Computed values

Task: estimate the LDA result for Hg2Cd4SSe5 in P3m1 (-0.5% [0001] uniaxial strain).
Answer: volume per atom 26.7 Å³ per atom

Q: What does PET-OMat-S (machine-learned potential) give for ScGaN2 in R-3m?
A: The volume per atom is 10.7 Å³ per atom.

Q: What does PBEsol give for Ti4NbN5 in R-3m (+1.6% uniaxial strain along [0001], other dimensions held)?
A: The D(E) averaged from about 0.2 eV below to about 0.2 eV above E_F is 0.428 states/eV per atom, the strain energy per atom is 3.693 meV atom⁻¹ and the σ (uniaxial, tension positive) is 7.830 GPa.

Task: estimate the PBEsol result for MoP in P63/mmc.
Answer: D(E) averaged from about 0.2 eV below to about 0.2 eV above E_F 0.430 states/eV per atom

Q: What does PBE give for NaSmS2 in P4/mmm (-0.8% biaxial strain in the (001) plane)?
A: The volume per atom is 23.1 Å³ per atom.

Task: estimate the PET-MAD-S 1.6 (machine-learned potential) result for anti-CdI2-type Ti2O in P-3m1 ((0001) in-plane biaxial strain of +1.5%).
Answer: volume per atom 12.4 Å³ per atom

Q: What does PBE give for GaInNAs in R3m ((0001) in-plane biaxial strain of -3%)?
A: The D(E) averaged from about 0.2 eV below to about 0.2 eV above E_F is 0.123 states/eV per atom, the strain energy per atom is 20.27 meV atom⁻¹ and the mean in-plane stress σ_∥ (positive = tensile) is -5.635 GPa.

Task: estimate the PBE result for FeNaAs in P4/nmm (+2% [001] uniaxial strain) (remark: doubtful).
Answer: cell parameter a 3.913 Å, unit-cell parameter c 7.031 Å, mass per unit volume 4.744 g/cm³, avg. NN distance r_NN 2.558 Å, minimum first-shell coordination distance d_min of Na 2.991 Å and maximum first-shell Na–neighbour separation r_max 3.318 Å
In the lab, unstrained FeNaAs (anti-PbFCl structure, P4/nmm) shows a = 3.949, c = 7.04 Å (Na-deficient).

Task: estimate the PBEsol result for ordered MgS0.5Se0.5 in P63mc (remark: without LO-TO splitting).
Answer: highest-frequency Γ mode without LO–TO splitting 383 cm⁻¹

Task: estimate the PET-OMAD-S (machine-learned potential) result for ordered Hf0.5Zr0.5N in P-6m2 ((0001) in-plane biaxial strain of -2%).
Answer: strain energy per atom 15.65 meV atom⁻¹ and mean in-plane stress σ_∥ (positive = tensile) -10.94 GPa

Q: What does PBEsol give for In2GaAlO6 in P-6m2?
A: The elastic stiffness constant C33 is 298.1 GPa, the elastic stiffness constant C44 is 101.9 GPa, the isotropic Poisson ratio (VRH) is 0.311, the isotropic aggregate V_P is 6.961 km/s, the aggregate shear-wave velocity V_S is 3.646 km/s and the Θ_D (elastic) is 541.7 K.

Q: What does GW (G₀W₀@PBE) give for CsCl-type KBr (same cell size and shape as TlBr)?
A: The calculated E_gap is 6.26 eV.
Measurements on unstrained KBr (Fm-3m) find a band gap of 7.6 eV.

Task: estimate the PBE result for fcc Ti.
Answer: volume per atom 17.4 Å³ per atom
Experimentally, Ti (P63/mmc) has a volume of 17.66 Å³/atom (diffraction).

Task: estimate the PBE result for In2Ba3O6 in I4/mmm ((100) in-plane biaxial strain of -2.4%).
Answer: calculated E_gap 1.02 eV
When unstrained In2Ba3O6 (tetragonal, I4/mmm) is measured, the band gap is 2.8 eV (powder).

Q: What does MACE-MPA-0 (machine-learned potential) give for IrTiSr2S6 in I4/m?
A: The heat of formation is -1.16 eV per atom.

Q: What does PBE give for Mn5Co9 in P3m1 (remark: doubtful)?
A: The D(E) averaged from about 0.4 eV below to about 0.4 eV above E_F is 1.350 states/eV per atom, the DOS spin polarization near E_F is -3.84 % and the largest on-site spin moment is 1.623 Bohr magnetons.

Task: estimate the WC result for β-Si3N4 in P63/m (at 5 GPa).
Answer: m_e* 0.50 m0
Experimentally, Si3N4 (amorphous) has an electron mass of 0.5 m_e (film, approximate value).

Q: What does PBEsol give for rutile NiF2 in P42/mnm ((001) in-plane biaxial strain of +0.8%)?
A: The strain perpendicular to the (001) plane is -0.733 %.

Task: estimate the PBEsol result for SnGa2CdSb4 in Cm.
Answer: ⟨d⟩ from the Ga site to its 4 NNs 2.685 Å

Q: What does rev-vdW-DF2 give for AsI3 in R-3?
A: The directional harmonic mean hole mass ⟨1/m_h*⟩⁻¹ is 0.952 m0.

Q: What does PBE give for PtH in Fm-3m?
A: The D(E) averaged from about 0.2 eV below to about 0.2 eV above E_F is 0.262 states/eV per atom and the mean magnitude of the group velocity on the Fermi surface is 7.324 10⁵ m/s.

Q: What does r2SCAN give for Ag4Cu3In3 in Amm2 (at 10 GPa)?
A: The D(E) averaged from about 0.2 eV below to about 0.2 eV above E_F is 0.248 states/eV per atom.

Q: What does SevenNet-0 (machine-learned potential) give for CeSnO4 in C2/c?
A: The volume per atom is 13.4 Å³ per atom.

Task: estimate the PBE result for NiCoIrSi6 in P3m1.
Answer: D(E) averaged from about 0.2 eV below to about 0.2 eV above E_F 0.230 states/eV per atom

Task: estimate the LDA result for NiFeB in Ima2 (+1.2% [010] uniaxial strain).
Answer: D(E) averaged from about 0.2 eV below to about 0.2 eV above E_F 0.781 states/eV per atom, DOS spin polarization near E_F -41.85 % and largest on-site spin moment 2.077 Bohr magnetons

Q: What does PBEsol give for Al2TiYO6 in R3?
A: The largest on-site spin moment is 0.754 Bohr magnetons.

Q: What does PET-OMat-S+D3(BJ) (machine-learned potential) give for zinc-blende HfC in F-43m (uniaxially strained by +3% along [001], zero transverse strain)?
A: The strain energy per atom is 8.497 meV atom⁻¹ and the σ (uniaxial, tension positive) is 5.824 GPa.

Task: estimate the PET-OMat-S (machine-learned potential) result for Al3Cu2Ag in Fmm2 ((001) in-plane biaxial strain of +1.6%).
Answer: strain energy per atom 3.098 meV atom⁻¹ and mean in-plane stress σ_∥ (positive = tensile) 1.941 GPa

Task: estimate the LDA result for Cd3Lu in Fm-3m (under an applied pressure of 3 GPa).
Answer: calculated E_gap 0.00 eV

Q: What does HSE06@PBE give for Lu2YLaO6 in P-3m1?
A: The calculated smallest valence-to-conduction band gap at the same k-point is 5.171 eV.

Task: estimate the revTPSS result for Ti2V3Ge3 in P63/mcm.
Answer: magnetization M 0.35 μB per atom

Q: What does PBEsol give for Li4RbCsCl6 in C2/m?
A: The m_e* is 0.43 m0.